Calculated properties

IO6PtRb in P312, no. 149, constrained to the KPtO6I lattice | DFT (r2SCAN) | static dielectric constant: 6.6
Cd4SSe3Te2Zn2 in C2, no. 5 | r2SCAN+D4 | orientationally averaged effective hole mass (harmonic average): 0.250 m₀ | E_mix (ref. Cd2ZnS2Te and Cd2ZnSe2Te, both Imm2): 1.312 meV per atom
AgAl2AuSe4 in I-4, no. 82 | DFT (r2SCAN) | D_calc: 5.740 g/cm^3 | mean distance to the closest neighbouring atom: 2.460 Å | unit-cell parameter a: 5.946 Å | unit-cell parameter c: 11.04 Å | average nearest-neighbor distance around Al (CN = 4): 2.400 Å
Co2MnSn in Fm-3m, no. 225, -1.5% isotropic strain within the (001) plane | hybrid DFT (HSE06) | magnetization M: 1.87 μB per atom; vs experiment: unstrained Co2MnSn (Fm-3m): saturation moment per atom 1.27 μB (saturation magnetisation)